Crystal; Space group; Case; Functional; Remark; Result; lab value
bismuth indium sulfide (BiInS₃); P321, no. 150; -; r2SCAN+rVV10; -; "density 5.54 g/cm3; E_hull (compound itself excluded from the hull) 55 meV/atom; cohesive energy per atom 3.45 eV atom⁻¹"; -
HfGa intermetallic; Pnma, no. 62; -; r2SCAN meta-GGA; -; average volume per atom 18.5 Å3/atom; HfGa (Pbcm): volume = 18.35 Å³/atom (diffraction)
zirconium nitride (Zr₄N₅); I4/m, no. 87; (310) face; r2SCAN meta-GGA; -; surface energy γ 1.21 J/m^2; -
hexagonal-diamond germanium(112̄0) surface; P6₃/mmc, no. 194; -; r2SCAN meta-GGA; -; surface energy γ 1.03 J/m^2; Ge (Fd-3m): surface energy = 1.06 J/m² ({111} implied)
wurtzite magnesium sulfide; -; -; r2SCAN+rVV10; -; "density 2.08 g/cm3; E_hull (compound itself excluded from the hull) 49 meV/atom; cohesive energy per atom 4.10 eV atom⁻¹"; MgS (Fm-3m): density = 2.68 g/cm³ (pycnometry), cohesive energy = 739 kJ/mol (heats of formation)
rhodium hafnium fluoride (RhHfF₇); P2₁/c, no. 14; -; r2SCAN meta-GGA; -; "density 6.05 g/cm3; E_hull (compound itself excluded from the hull) 46 meV/atom; cohesive energy per atom 5.02 eV atom⁻¹"; -
MgCr2O7; R-3m; -; HSE06 hybrid DFT; -; calculated smallest direct gap 3.65 eV; -
Heusler AlTiCo₂; Fm3̄m, no. 225; -; r2SCAN meta-GGA; -; "density 6.49 g/cm3; E_hull (compound itself excluded from the hull) -81 meV/atom; cohesive energy per atom 5.04 eV atom⁻¹; density of states at the Fermi level 0.25 per eV per atom"; -
TaFeAs; F-43m; -; r2SCAN meta-GGA; -; formation energy from the elements -0.37 eV atom⁻¹; -
erbium(III) sulfide; Pnma, no. 62; -; r2SCAN meta-GGA; -; "density 6.86 g/cm3; E_hull (compound itself excluded from the hull) 22 meV/atom"; Er2S3 (monoclinic, P21/m): density = 6.21 g/cm³
zinc tin phosphide; Cm, no. 8; -; r2SCAN meta-GGA; -; "density 4.51 g/cm3; E_hull (compound itself excluded from the hull) 25 meV/atom; cohesive energy per atom 3.13 eV atom⁻¹"; ZnSnP2 (chalcopyrite, I-42d): density = 4.52 g/cm³ (298 K, X-ray)
CsRh10Al8Te2; Amm2; -; r2SCAN meta-GGA; -; "density 7.48 g/cm3; E_hull (compound itself excluded from the hull) 17 meV/atom; cohesive energy per atom 5.23 eV atom⁻¹; density of states at the Fermi level 0.30 per eV per atom"; -
beryllium zirconium nitride (Be₄ZrN₄); I4/m, no. 87; -; r2SCAN meta-GGA; -; calculated bandgap 0.00 eV; -
CuTbBaSeS₂; Cmcm, no. 63; -; r2SCAN meta-GGA; 4f moments left out; total magnetic moment per atom 0.00 μB per atom; -
Pt₄LiCs₇Br₈Cl₁₆; P4̄m2, no. 115; -; HSEsol; -; calculated bandgap 2.76 eV; -
Ti2W2N3; I4/mmm; -; r2SCAN meta-GGA; -; B0 327 GPa; -
Zr₃CsON₃; Pmn2₁, no. 31; -; r2SCAN meta-GGA; -; formation energy from the elements -1.91 eV atom⁻¹; -
Y5Co3; Cmcm; -; r2SCAN meta-GGA; -; formation energy from the elements -0.04 eV atom⁻¹; -
Al₂ZnP₂S; Pmn2₁, no. 31; -; r2SCAN meta-GGA; -; B0 85 GPa; -
scandium rhenium nitride (Sc₆ReN₈); Fm3̄m, no. 225; -; a learned potential, on a structure that the potential relaxed and DFT didn't; -; "MLIP-relaxed volume (no DFT relaxation) 11.62 Å3/atom; formation energy from a machine-learning potential on its own relaxed structure without DFT relaxation -1.554 eV atom⁻¹; ΔE_MLIP vs. competing phases (MLIP-relaxed, not DFT-relaxed) 153 meV/atom"; -
zirconium tin carbide (Zr₆Sn₂C₅); P3̄m1, no. 164; -; r2SCAN meta-GGA; -; "elastic shear modulus 115 GPa; elastic modulus 281 GPa"; -
RbZnGaSb2O8; P42/m; -; r2SCAN meta-GGA; -; average volume per atom 12.6 Å3/atom; -
barium carbide; P3₁21, no. 152; -; r2SCAN meta-GGA; -; formation energy from the elements -0.09 eV atom⁻¹; BaC2 (I4/mmm): formation enthalpy = -18 kcal/mol (298 K)
yttrium indium sulfide (Y₃InS); Pnma, no. 62; (203) face; r2SCAN+rVV10; -; E_vac − EF 3.30 eV; -
Ti2FeCo3Ga2; Pn-3m; (210) surface; r2SCAN meta-GGA; -; surface energy γ 2.54 J/m^2; -
Ba3Ga2C12; P-6m2; -; r2SCAN+rVV10; -; "density 4.61 g/cm3; E_hull (compound itself excluded from the hull) -1 meV/atom; cohesive energy per atom 6.44 eV atom⁻¹; density of states at the Fermi level 0.27 per eV per atom"; -
Ac₇BaSb₅Te₂Se; P4/mmm, no. 123; -; r2SCAN+rVV10; -; "surface energy of the most stable facet and termination 0.47 J/m^2; work function ϕ of the energetically favoured termination of the easiest-to-form crystal face 1.52 eV"; -
potassium zinc oxide (K₄ZnO₃); Cc, no. 9; -; HSE06 hybrid DFT; -; calculated bandgap 3.01 eV; -
Sc3AlO6; R-3; -; r2SCAN meta-GGA; -; formation energy from the elements -3.73 eV atom⁻¹; -
SnCd₈Mg₇Si₁₆P₃₂; P2, no. 3; -; r2SCANh; -; formation energy from the elements -0.37 eV atom⁻¹; -
sulvanite NbCu₃Te₄; P4̄3m, no. 215; -; r2SCAN+rVV10; -; B0 38 GPa; -
SiB₃₉P₄₀; P4̄, no. 81; -; r2SCAN+rVV10; -; "density 2.98 g/cm3; E_hull (compound itself excluded from the hull) 24 meV/atom; cohesive energy per atom 5.37 eV atom⁻¹; density of states at the Fermi level 0.07 per eV per atom"; -